{"compound": "Al1 Ga1 N1 P1", "space_group": "P3m1, no. 156", "method": "HSEsol", "calculated band gap Eg [eV]": 0.0}
{"compound": "calcium orthostannate", "space_group": "Pbam, no. 55", "system": "cell parameters taken from Ca2PbO4", "method": "BLYP", "calculated band gap Eg [eV]": 2.6, "experiment": "unstrained Ca2SnO4 (Pbam): band gap 5.05 eV"}
{"compound": "NiTa2", "space_group": "Fm-3m", "method": "DFT (PBE)", "calculated band gap Eg [eV]": 0.0, "experiment": "NiTa2 (C16, I4/mcm): band gap 0 eV (a metal, no gap)"}
{"compound": "Bi1 I1 O2 Sr1", "space_group": "Cmcm, no. 63", "system": "uniaxial strain ε = -0.5% along [100]", "method": "HSE06@PBE", "calculated band gap Eg [eV]": 3.8}
{"compound": "Au1 I1 Te1", "space_group": "P21/c, no. 14", "system": "biaxially strained by -3% in the (010) plane", "method": "PBE0@PBE", "calculated band gap Eg [eV]": 1.6, "experiment": "unstrained Au1 I1 Te1 (P21/c): optical gap 0.9 eV (approximate value, spectral reflectance)"}
{"compound": "HfZrW2Cr2", "space_group": "Imm2", "system": "+1.6% uniaxial strain along [010], other dimensions held", "method": "DFT (PBE)", "calculated band gap Eg [eV]": 0.0}
{"compound": "ordered AlP0.75As0.25", "space_group": "P-4m2, no. 115", "system": "biaxially strained by +0.75% in the (001) plane", "method": "HSE06@PBE", "calculated band gap Eg [eV]": 2.2}
{"compound": "zinc-blende ZnSe", "space_group": "F-43m", "method": "r2SCAN meta-GGA", "calculated band gap Eg [eV]": 1.9, "experiment": "band gap 2.6 eV (0 K)"}
{"compound": "Ag5CuSn2", "space_group": "Pmm2", "system": "-2% biaxial strain in the (010) plane", "method": "vdW-DF-cx", "calculated band gap Eg [eV]": 0.0}
{"compound": "Al1 Ga1 O3", "space_group": "Cm, no. 8", "method": "r2SCAN meta-GGA", "calculated band gap Eg [eV]": 3.9, "experiment": "Al1 Ga1 O3 (alloy, R-3c): band gap 6.45 eV (film, XPS energy-loss onset)"}
{"compound": "Ge1 O8 Ti1 Zr2", "space_group": "Cm, no. 8", "system": "at a pressure of 15 GPa", "method": "B3LYP", "calculated band gap Eg [eV]": 5.4}
{"compound": "moschelite (mercurous iodide)", "system": "uniaxial strain ε = +0.75% along [100]", "method": "HSE06@PBE", "calculated band gap Eg [eV]": 2.2, "experiment": "HgI (I4/mmm): band gap 2.37 eV (at 300 K, by optical absorption, on a single crystal)"}
{"compound": "Al1 Ge1 O8 Si1 Ta1", "space_group": "I-4m2, no. 119", "system": "biaxially strained by +1% in the (001) plane", "method": "HSE06@PBE", "calculated band gap Eg [eV]": 5.7}
{"compound": "Bi2Se2Te", "system": "sheet, -0.8% biaxial strain in its plane", "method": "HSE06@PBE", "calculated band gap Eg [eV]": 1.8}
{"compound": "Fe3 Mn2 Ni7", "space_group": "Fmmm, no. 69", "system": "biaxially strained by -1% in the (001) plane", "method": "DFT (PBEsol)", "calculated band gap Eg [eV]": 0.0}
{"compound": "HfZrS4", "space_group": "I-4m2", "method": "PBE0@PBE", "calculated band gap Eg [eV]": 1.9}